With HSE06@PBE, we obtain for a sheet of InS (space group P63/mmc) (1 layer) a theoretical band gap of 2.71 eV. Measurements on bulk InS (orthorhombic, Pnnm) find a band gap of 1.9 eV.
With hybrid DFT (HSE06), we obtain for a (010) film of SiCO4 (about 8 Å thick (on the ordered crystal's own axes), with Se for the outermost O) a theoretical band gap of 3.58 eV.
With HSE06@PBE, we obtain for AlBN2 (space group P3m1) a theoretical band gap of 5.55 eV.
With SCAN, we obtain for a (11-20)-oriented surface of MgZn₂Te₃ (space group No. 156) (t_film = 8.7 Å) a theoretical band gap of 2.42 eV.
With hybrid DFT (HSE06), we obtain for GeTiSn2O8 (space group R3m) a theoretical band gap of 4.31 eV.
With hybrid DFT (HSE06), we obtain for a sheet of 1T-hafnium diselenide (thickness of 4 layers) a theoretical band gap of 1.02 eV. In the lab, bulk HfSe2 (1T octahedral layered, P-3m1) shows a band gap of 1.13 eV.
Calculations on YAl₃N₄ (space group No. 65) with DFT (PBEsol) yield a theoretical band gap of 1.64 eV.
With PBE+D3(BJ), we obtain for Bi₄S₃Te₃ (space group No. 8) a theoretical band gap of 0.45 eV. As measured, Bi2Te1.5S1.5 (alloy, R-3m) has a band gap of 0.2 eV (ARPES at 10-80 K).
With HSE06@PBE, we obtain for a (110)-oriented surface of ZrSnS₄ (space group No. 74) (t_film = 7.6 Å) a theoretical band gap of 1.90 eV.
Calculations on MnMoN₂ (space group No. 194) with DFT (PBE) yield a theoretical band gap of 0.00 eV.
Calculations on ilmenite potassium metaantimonate with hybrid DFT (HSE06) yield a theoretical band gap of 4.23 eV.
With DFT (LDA), we obtain for a (010)-oriented surface of scotlandite (lead(II) sulfite) (t_film = 10.8 Å) a theoretical band gap of 2.85 eV.
With DFT (PBEsol), we obtain for a (001)-oriented surface of tungsten carbide (space group No. 63) (t_film = 5.9 Å) a theoretical band gap of 0.00 eV. Measurements on bulk WC (P-6m2) find a band gap of 0 eV (a metal, no gap).
Calculations on a (010)-oriented surface of TiNbO₄ (space group No. 65) (t_film = 10.1 Å) with RPBE yield a theoretical band gap of 0.00 eV.
With HSE06@PBE, we obtain for InAlPAs (space group No. 9) a theoretical band gap of 2.02 eV.
With HSE06@PBE, we obtain for alpha-quartz germanium oxide a theoretical band gap of 5.46 eV. As measured, GeO2 (P3121) has a band gap of 6.6 eV (hexagonal, quartz type).
Calculations on a (110)-oriented surface of zinc-blende tin carbide (8.9 Å layer with hydrogen surface passivation) with PBE+D3 yield a theoretical band gap of 1.83 eV.
Calculations on a sheet of WMoSe₄ (space group No. 51) (thickness of 2 layers) with optB88-vdW yield a theoretical band gap of 1.18 eV. Experimentally, Mo0.5W0.5Se2 (monolayer, P63/mmc) has an optical gap of 1.65 eV (monolayer, 12 K, photoluminescence).
Calculations on a (11-20)-oriented surface of SnGe₂Se₃ (space group No. 156) (t_film = 4.0 Å) with AM05 yield a theoretical band gap of 1.06 eV.
Calculations on a (010)-oriented surface of SnSi₂Ge₃ (space group No. 44) (18.2 Å layer with hydrogen surface passivation) with HSE06@PBE yield a theoretical band gap of 1.04 eV.
Calculations on a sheet of tetradymite-type Sb2SeTe2 (space group R-3m) (1 layer) with PBE+D3(BJ) yield a theoretical band gap of 0.66 eV. In the lab, bulk Sb2SeTe2 (R-3m) shows a band gap of 0.34 eV (296 K, optical transmission).
Calculations on a (001)-oriented surface of WMo₂ (space group No. 63) (t_film = 8.9 Å) with DFT (LDA) yield a theoretical band gap of 0.00 eV.
Calculations on Co₂Br₅Cl (space group No. 38) with hybrid DFT (HSE06) yield a theoretical band gap of 2.17 eV.
Calculations on a (010)-oriented surface of Cd₄SSe₃ (space group No. 8) (t_film = 4.3 Å) with DFT (PBEsol) yield a theoretical band gap of 2.21 eV.
With HSE06@PBE, we obtain for rock-salt rubidium hydride (space group No. 225) a theoretical band gap of 3.86 eV. Experiment gives it a band gap of 4.91 eV (powder, optical transmission).
With PBEsol+D3, we obtain for the (110) surface of CsCl-type RbI (space group Pm-3m) (12.3 Å film) a theoretical band gap of 3.34 eV. In the lab, bulk RbI (rocksalt, Fm-3m) shows a band gap of 6.1 eV.
With r²SCAN+D3(BJ)-ATM, we obtain for a sheet of Sn₄Se₅S₃ (space group No. 8) (1-layer) a theoretical band gap of 1.17 eV.
Calculations on Ga₂SeS (space group No. 187) with PBE0 yield a theoretical band gap of 2.61 eV.
Calculations on NaLiSe₂ (space group No. 156) with GW (G₀W₀@PBEsol) yield a theoretical band gap of 1.14 eV.
Calculations on EuAl₄ (space group No. 139) with DFT (PBEsol) yield a theoretical band gap of 0.00 eV.
Calculations on a (110)-oriented surface of VPtSi (space group No. 216) (t_film = 6.2 Å) with DFT (PBE) (remark: doubtful) yield a theoretical band gap of 0.00 eV.
Calculations on Ga4TeSe3 (space group Cm) with PBE0@PBE yield a theoretical band gap of 2.01 eV.